First-principles data

We ran r2SCAN+U on MnF3 (I41/a) and found that its calculated bandgap energy is 0.92 eV.
When Ruddlesden–Popper Cs2PbI2Cl2 is calculated with DFT-HSE06, the calculated bandgap energy is 3.17 eV. Measurements on it find an optical gap of 3.04 eV (direct, exciton absorption subtracted, UV-vis diffuse reflectance).
We ran DFT-r2SCAN on Rb2LiAlF6 (No. 146) and found that its calculated bandgap energy is 7.03 eV.
When Lu2Si2O7 (No. 12) is calculated with DFT-HSE06, the calculated bandgap energy is 6.54 eV. Experiment gives Lu2Si2O7 (C2/m) an optical gap of 7.15 eV (10 K, exciton peak in synchrotron VUV luminescence excitation).
We ran DFT-r2SCAN on BiAlTeO6 (No. 149) and found that its calculated bandgap energy is 3.11 eV.
We ran DFT-HSE06 on KSn (No. 15) and found that its calculated bandgap energy is 1.11 eV.
When BaLuF5 (No. 125) is calculated with DFT-HSE06, the calculated bandgap energy is 8.69 eV.
When CaThF6 (P-6) is calculated with DD-r2SCANH with spin-orbit coupling, the calculated bandgap energy is 12.57 eV.
We ran DFT-HSE06 on Hg3Tc2O8 (No. 2) and found that its calculated bandgap energy is 2.06 eV.
When Mg2Cd3S5 (No. 119) is calculated with DFT-HSE06, the calculated bandgap energy is 2.92 eV.
We ran DFT-r2SCAN on Li3Ni3NbO8 (No. 12) and found that its calculated bandgap energy is 0.17 eV.
When Si5H8Cl4 (No. 82) is calculated with r2SCAN+D4, the calculated bandgap energy is 4.08 eV.
We ran DFT-HSE06 on KSiBS4 (No. 23) and found that its calculated bandgap energy is 4.12 eV.
When Li5TiP3 (No. 15) is calculated with r2SCANh, the calculated bandgap energy is 1.33 eV.
When NaLuO2 (No. 227) is calculated with G0W0 with spin-orbit coupling, the calculated bandgap energy is 6.23 eV.
When Ba2MgOsO6 (Fm-3m) is calculated with DFT-r2SCAN, the calculated bandgap energy is 0.00 eV.